hexagonal Li5Y (space group P6/mmm, no. 191) by PET-OMAD-S (machine-learned potential) => atomic volume 22.0 Å³ per atom
cubic CuLi3 (space group Pm-3m, no. 221) by PET-OMAD-S (machine-learned potential) => atomic volume 14.9 Å³ per atom
hexagonal diamond Si (space group P63/mmc, no. 194), biaxial ε_∥ = +3%, (0001) plane by GGA-PBEsol => atomic volume 21.0 Å³ per atom [experimental value: unstrained Si (Fd-3m): volume = 20.02 Å³/atom (diffraction)]
hexagonal AgCl (space group P63mc, no. 186) by optB88-vdW => atomic volume 27.3 Å³ per atom [experimental value: AgCl (Fm-3m): volume = 21.33 Å³/atom (diffraction)]
B2 RuZr by RPBE => atomic volume 17.8 Å³ per atom [experimental value: volume = 17.16 Å³/atom (diffraction)]
NiAs-type IrSn, biaxial ε_∥ = -0.8%, (0001) plane by GGA-PBE => atomic volume 19.7 Å³ per atom [experimental value: unstrained IrSn (P63/mmc): volume = 19.05 Å³/atom (diffraction)]
hexagonal GeTa (space group P63/mmc, no. 194) by PET-OMAD-S (machine-learned potential) => atomic volume 21.3 Å³ per atom
trigonal AlB2N2P (space group P3m1, no. 156), biaxial ε_∥ = +0.75%, (0001) plane by GGA-PBE => atomic volume 9.9 Å³ per atom
α-BeO, biaxial ε_∥ = -1%, (0001) plane by GGA-PBE => atomic volume 6.9 Å³ per atom [experimental value: unstrained BeO (P63mc): volume = 6.90 Å³/atom (diffraction)]
cubic Au7Nb (space group Im-3m, no. 229) by DFT-LDA => atomic volume 16.9 Å³ per atom
monoclinic AlAsGa2P2 (space group Cm, no. 8) by vdW-DF => atomic volume 22.9 Å³ per atom
Ru2GeSi (space group P4/mmm) by MACE-MPA-0 (machine-learned potential) => atomic volume 13.2 Å³ per atom
cubic ordered Zn0.75Hg0.25Se (space group P-43m, no. 215) by PET-OMAD-S (machine-learned potential) => atomic volume 23.8 Å³ per atom
zinc-blende Si0.5Ge0.5 by DFT-LDA => atomic volume 20.6 Å³ per atom
fluorite-type GeO2 by GGA-PBEsol => atomic volume 9.1 Å³ per atom [experimental value: GeO2 (P42/mnm): volume = 9.26 Å³/atom (diffraction)]
W (space group Im-3m), -1% biaxial strain in the (111) plane by GFN1-xTB (tight binding) => atomic volume 16.9 Å³ per atom [experimental value: unstrained W (Im-3m): volume = 15.85 Å³/atom (diffraction)]
Cu4BrCl3 (space group P-43m) by PET-OMAD-S (machine-learned potential) => atomic volume 19.3 Å³ per atom
ZB InP by GGA-PBE => atomic volume 26.5 Å³ per atom [experimental value: volume = 25.03 Å³/atom (diffraction)]
trigonal RhRu (space group P-3m1, no. 164) by GGA-PBEsol => atomic volume 13.4 Å³ per atom
orthorhombic HgSeTeZn (space group Pmm2, no. 25) by GGA-PBE => atomic volume 29.8 Å³ per atom
WAs2 (space group C2/m) by PET-OMAD-S (machine-learned potential) => atomic volume 16.7 Å³ per atom
antifluorite K2Te by r²SCAN => atomic volume 45.7 Å³ per atom [experimental value: volume = 46.50 Å³/atom (diffraction)]
Li2O (space group Fm-3m) by DFT-LDA => atomic volume 7.6 Å³ per atom [experimental value: volume = 8.19 Å³/atom (diffraction)]
bcc Rb by r²SCAN => atomic volume 93.8 Å³ per atom [experimental value: volume = 88.56 Å³/atom (90 K, diffraction)]